Simulation summary

- rhombohedral ordered Mg$_{0.8}$Hg$_{0.2}$S (R-3m, rhombohedral): revTPSS V/N 18 A^3/atom
- VNi7 (Fm-3m): MACE-MPA-0 (machine-learned potential) V/N 11 A^3/atom
- hexagonal CuNiSr$_{2}$As$_{2}$ (P-6m2, hexagonal): r2SCAN V/N 22 A^3/atom
- rhombohedral CdS (R-3m, rhombohedral): rev-vdW-DF2 V/N 25 A^3/atom; vs measured: CdS (F-43m): volume = 24.81 Å³/atom (diffraction)
- LaAuS2 (Pc): HSE06 (remark: doubtful) V/N 29 A^3/atom
- orthorhombic FeNbTa (Fmmm, orthorhombic): PBEsol V/N 15 A^3/atom
- cubic LiS$_{2}$ (Pa-3, cubic): PBEsol V/N 18 A^3/atom
- tetragonal CuCaO$_{2}$ (P4/mmm, tetragonal): r2SCAN V/N 12 A^3/atom
- hexagonal ordered PBr$_{1.5}$I$_{1.5}$ (P-6, hexagonal), at 3 GPa: SCAN+rVV10 V/N 29 A^3/atom
- CdHg3S2Te2 (R3m): vdW-DF-cx V/N 29 A^3/atom
- orthorhombic In$_{4}$NP$_{3}$ (Pmm2, orthorhombic): r2SCAN V/N 23 A^3/atom
- cubic PbW$_{3}$ (Pm-3n, cubic), +0.5% biaxial strain in the (111) plane: EAM (force field) V/N 19 A^3/atom